First-principles data

compound  space group  case  theory  remark  result  lab value
orthorhombic Sn$_2$MgSrSe$_4$  Cmmm, orthorhombic  biaxially strained by +3% in the (100) plane, cell otherwise fixed  r2SCAN-L  -  energy relative to the unstrained cell 15.32 meV/atom; mean in-plane stress, positive in tension 3.087 GPa  -
PdHg6  R-3m  -  PET-OMat-S (machine-learned potential)  -  elastic constant C44 0.84 GPa; Poisson's ratio (Hill average) 0.417; longitudinal speed of sound in a polycrystal 1.158 km/s; transverse speed of sound in a polycrystal 0.438 km/s; elastic Debye temperature 47.01 K  -
rhombohedral GaAgS$_2$  R3m, rhombohedral  -  r2SCAN  -  hole mass (harmonic mean over directions) 0.613 m_e; median energy of the optical transitions 5.190 eV  -
C6H6B2F2O4  P-1  -  r2SCAN+D4  -  mean electron mass 1.20 m_e  -
monoclinic MoSnS$_2$Se$_2$  Pm, monoclinic  -  r2SCAN+rVV10  -  volume 22.8 Å³/atom  -
triclinic C$_6$F$_8$O$_4$  P$\bar{1}$, triclinic  -  LDA  -  computed smallest direct gap 3.062 eV  -
orthorhombic C$_6$H$_2$Br$_2$N$_2$O  P2$_1$2$_1$2$_1$, orthorhombic  3 GPa  LDA  -  mean electron mass 3.22 m_e  -
hexagonal ordered Si$_{0.5}$Sn$_{0.5}$  P6$_3$mc, hexagonal  biaxially strained by +3% in the (0001) plane, cell otherwise fixed  PET-OMAD-S (machine-learned potential)  -  lowest optical phonon at the zone centre (negative if imaginary) 49.75 cm⁻¹  -
trigonal GaBiSeO$_6$  P312, trigonal  -  MS2  doubtful: it includes the strain energy of another functional's geometry  energy of formation -1.14 eV/atom  -
eta-Mn$_3$N$_2$  -  AFM, alternating (100) planes  r2SCAN  -  volume 10.6 Å³/atom  -
monoclinic Sn$_2$TiWTe$_8$  C2/m, monoclinic  -  WC  doubtful: it includes the strain energy of another functional's geometry  energy of formation -0.15 eV/atom  -
TaCoRh6  P4/mmm  -  r2SCAN  -  density of states within about 0.2 eV of the Fermi level 0.829 states/eV per atom; spin polarisation near the Fermi level -19.33 %; largest spin moment on one atom 2.267 μB  -
orthorhombic Mn$_2$LaSi$_2$N  Cmmm, orthorhombic  +1% axial strain in the [100] direction  HSE06  -  computed band gap 0.00 eV  -
cubic ordered Au$_2$Zn$_{0.5}$Cd$_{0.5}$O$_4$  F$\bar{4}$3m, cubic  -  PBEsol  -  volume 13.5 Å³/atom  -
Sr4Cr3O10  I4/mmm  +0.8% biaxial strain in the (001) plane  r2SCAN  not the ground state  lattice constant a 3.868 Å; lattice constant c 27.38 Å; density 5.404 g/cm³; mean distance to the nearest neighbour 2.064 Å; shortest distance from O to its first shell of neighbours 1.845 Å; longest distance from O to its first shell of neighbours 1.951 Å  -
NpO2F2  R-3m  -  HISS  -  largest spin moment on one atom 0.822 μB  -
rhombohedral NaGeP  R3m, rhombohedral  -  r2SCAN  -  energy of formation -0.37 eV/atom  -
tetragonal Al$_5$Cu$_2$Ni$_2$Co  P4mm, tetragonal  -  HSE06  -  elastic constant C13 109.7 GPa; elastic constant C33 196.4 GPa; elastic constant C44 118.9 GPa; largest spin moment on one atom 1.234 μB; Poisson's ratio (Hill average) 0.258; longitudinal speed of sound in a polycrystal 6.557 km/s  -
hexagonal AlZnMg$_2$  P6$_3$/mmc, hexagonal  -  r2SCAN  -  energy of formation 0.04 eV/atom  -
MnRhCl6  C2  spins parallel  PBEsol  -  largest spin moment on one atom 3.611 μB  -
ZrTaSTe3  P3m1  -3% biaxial strain in the (0001) plane  HSE06+D3(BJ)  -  density of states within about 0.2 eV of the Fermi level 0.533 states/eV per atom; mean in-plane stress, positive in tension -3.392 GPa  -
wurtzite-kesterite ZnAg$_2$SiS$_4$  -  -  r2SCAN  -  volume 20.8 Å³/atom  -
tetragonal ordered Ba$_{0.5}$Sr$_{0.5}$ZrO$_3$  P4/mmm, tetragonal  -  PET-MAD-S 1.6 (machine-learned potential)  -  volume 14.5 Å³/atom  -
orthorhombic Hf$_2$B$_3$  Cmcm, orthorhombic  -  r2SCAN  -  energy of formation -0.97 eV/atom  -
monoclinic CuHgO  P2$_1$/m, monoclinic  -  r2SCAN  doubtful  mean electron mass 0.46 m_e  -
Au6InGe  I4/mmm  -  r2SCAN  -  volume 18.5 Å³/atom  -
tetragonal PtV  P4/nmm, tetragonal  -  r2SCAN  -  volume 14.5 Å³/atom  PtV (P4/mmm): volume 14.08 Å³/atom (diffraction)
HfZr3STe7  P3m1  at 3 GPa  r2SCAN+D3(BJ)  -  change in volume -8.347 %  -
tetragonal Ni$_2$CoRu$_5$  I4/mmm, tetragonal  16 GPa  r2SCAN+SOC  -  density of states within about 0.2 eV of the Fermi level 0.974 states/eV per atom; largest spin moment on one atom 1.585 μB; largest orbital moment on one atom, in size 0.066 μB  -
rhombohedral Ga$_2$Ca$_3$O$_6$  R$\bar{3}$c, rhombohedral  -  PBEsol  -  energy of formation -2.39 eV/atom  -
CSi3  P-4m2  -  PBEsol  -  volume 14.6 Å³/atom  -
orthorhombic NbAg$_3$SeTe$_3$  Ima2, orthorhombic  -  PBEsol  -  volume 30.3 Å³/atom  -